Computed values

## Y2ZrCo2 [No. 71]
vdW-DF-C09 results
DOS within ~0.2 eV of E_F: 0.887 states/eV per atom

## YPdAs2 (100) [No. 129], 12.0 Å film
HSE12s results
theoretical energy gap: 0.00 eV

## La2Ni2In (100) [No. 127], 3.8 Å film
DFT (PBEsol) results
remark: doubtful
DOS within ~0.2 eV of E_F: 0.755 states/eV per atom

## Mo2Ru5 (11-20) [No. 166], 4.0 Å film
r2SCAN meta-GGA results
avg. NN distance r_NN: 2.476 Å
slab thickness d between the centres of the outermost atoms: 2.448 Å
closest atom–atom distance: 2.385 Å

## Zr3AlCN [P-3m1], Ta substituting for Zr (next to 3 C), 1 in 18
MS-B86bl results
DOS within ~0.4 eV of E_F: 0.367 states/eV per atom

## Cu3SbS4 [No. 31], Na_Sb, 1 in 4
HSE06 hybrid DFT results
remark: doubtful: it includes the strain energy of another functional's geometry
substitution energy E_sub: 2.15 eV

## CdZn5S3Se3 [No. 146], V_Se^0, 24-atom cell
revTPSS results
theoretical maximum bandgap in the neighbourhood of the Fermi energy: 1.431 eV
theoretical HOMO-LUMO gap: 1.431 eV

## BaGe7As12 [No. 148]
r2SCAN meta-GGA results
directional harmonic mean hole mass ⟨1/m_h*⟩⁻¹: 0.452 m0

## Ti4IrCu [No. 123]
DFT (PBEsol) results
formation energy: -0.40 eV/atom

## Hf3Ti7Ga3Sb3 [No. 189], In_Sb, 1 in 6
HSE06 hybrid DFT results
substitution energy E_sub: 1.47 eV

## Ir7Rh3 [C2/m]
DFT (PBEsol) results
min. optical phonon freq. at Γ (imag. as negative): 117.3 cm^-1

## ordered Ta0.75Nb0.25Se0.25S2.75 [No. 6]
MVS results
DOS within ~0.4 eV of E_F: 0.195 states/eV per atom

## MoMn2Ga (110) [No. 225], 8.2 Å film
optB86b-vdW results
remark: doubtful
magnetization M: 1.14 Bohr magnetons per atom

## rhombohedral Sb [R-3m], Pt substituting for Sb, 1 in 32
PET-OMat-S (machine-learned potential) results
substitution energy E_sub: 0.01 eV

## Fe2Rh3Cu (10-10) [No. 164], 7.2 Å film
DFT (PBEsol) results
remark: doubtful: the cells may differ in a second way, such as a distortion that only some of them made, so their differences needn't come from the stated change
DOS within ~0.2 eV of E_F: 1.226 states/eV per atom
spin polarization near E_F: -4.18 %
highest spin magnetic moment among all atomic sites: 2.927 μ_B

## Mo6CoPt [No. 123], C_i^0, 32-atom cell, from the pure elements
DFT (PBEsol) results
defect formation enthalpy ΔH_f: -0.69 eV

## Ga4B2As3Sb3 [No. 156], Sn_Ga (site 2 of 4), 25% Sn
r2SCAN meta-GGA results
unit cell dimension a: 3.927 Å
cell length c: 21.35 Å
average of the 4 shortest interatomic distances from the doping site: 2.941 Å
per-atom volume change ΔV/V_0: 4.553 %

## Pd2NiGe4 (10-11) [No. 166], 9.9 Å film
r2SCAN meta-GGA results
avg. NN distance r_NN: 2.442 Å
slab thickness d between the centres of the outermost atoms: 8.423 Å
closest atom–atom distance: 2.322 Å

## Ca2AsI [No. 166]
CHGNet 0.3.0+D3(BJ) (machine-learned potential) results
cell volume per atom: 29.0 Å3/atom
expt.: volume = 31.10 Å³/atom (diffraction)

## Ba2Pt6GeAs (11-20) [No. 166], 10.0 Å film
DFT (PBEsol) results
surface formation energy: 0.96 J/m²

## VN (110) [No. 109], 7.5 Å film
MVS results
ionization potential (IP): 3.03 eV

## LaRh2 (10-10) [No. 194], 9.3 Å film
MACE-MPA-0 (machine-learned potential) results
surface formation energy: 1.25 J/m²

## Y4HfRh5 (110) [No. 123], 7.0 Å film
r2SCAN+D3(BJ) results
surface formation energy: 1.73 J/m²

## Ti5Sn3 [No. 193]
TM results
DOS within ~0.4 eV of E_F: 0.907 states/eV per atom

## NbW3Se4Te4 [No. 156], W_Se^0 (site 2 of 4), 36-atom cell, from the pure elements
r2SCAN+rVV10 results
defect formation enthalpy ΔH_f: 5.40 eV

## Ag3NO3Se [No. 161], Au_Ag, 1 in 12
r2SCAN meta-GGA results
substitution energy E_sub: 0.39 eV

## Hf2CuGe (100) [No. 11], 9.9 Å film
r2SCAN meta-GGA results
surface formation energy: 1.72 J/m²

## Sc2BiSbTe6 [No. 6]
rVV10 results
min. optical phonon freq. at Γ (imag. as negative): 39.33 cm^-1

## HgAsP [No. 156], Bi_P, 1 in 9
rVV10 results
DOS within ~0.4 eV of E_F: 0.101 states/eV per atom

## ZrMoGe [Pnma]
r2SCAN+SOC results
remark: doubtful: it includes the strain energy of another functional's geometry
formation energy: -0.65 eV/atom

## Bi2STeCl2 [No. 156], Sb_Te, 11.1% Sb
r2SCAN+D3(BJ) results
theoretical maximum bandgap in the neighbourhood of the Fermi energy: 1.059 eV
theoretical HOMO-LUMO gap: 0.000 eV

## HfGeO4 [No. 125]
DFT (PBEsol) results
G_H: 78.56 GPa
aggregate Young's modulus Y (VRH): 212.6 GPa
c11: 363.7 GPa
c12: 186.9 GPa
c13: 147.6 GPa